Computed values

monoclinic InGaAl2O6 (space group Cm), uniaxial strain ∥ [100]: +1%, transverse dimensions constant
functional: GGA-PBE
mean distance to the nearest neighbour: 1.854 Å
shortest distance from O to its first shell of neighbours: 1.750 Å
longest distance from O to its first shell of neighbours: 1.990 Å

Sb2S3 (space group R-3m), -0.5% biaxial strain in the (0001) plane
functional: PBE+D3(BJ)
lattice constant a: 3.863 Å
lattice constant c: 27.30 Å
density: 4.796 g/cm³
mean distance to the nearest neighbour: 2.702 Å
shortest distance from S to its first shell of neighbours: 2.661 Å
longest distance from S to its first shell of neighbours: 2.868 Å
expt.: unstrained Sb2S3 (Pnma): density 4.6 g/cm³ (293 K)

tetragonal lithium selenoindate (LiInSe2) (space group P4/mmm)
functional: GGA-PBE
volume: 22 Å³/atom

tetragonal Cd2HgBr3I3 (space group I-4m2), under 2 GPa
functional: PW91
remark: doubtful
density of states within about 0.2 eV of the Fermi level: 0.035 states/eV per atom

ZnSO4 (space group F-43m)
functional: GGA-PBE
formation energy: -1.3 eV/atom
expt.: ZnSO4 (Pnma): formation enthalpy -983 kJ/mol (powder, standard thermochemical table)

tetragonal CuCrTaO4 (space group P4_122)
functional: PBE+U
lattice constant a: 6.278 Å
lattice constant c: 9.598 Å

tetragonal Cd2SSe (space group P-4m2)
functional: revPBE
remark: without LO-TO splitting
highest zone-center phonon frequency: 230 cm-1

TiZrN2 (space group P4/mmm)
functional: GGA-PBE
lowest optical phonon at the zone centre (negative if imaginary): 216.6 cm⁻¹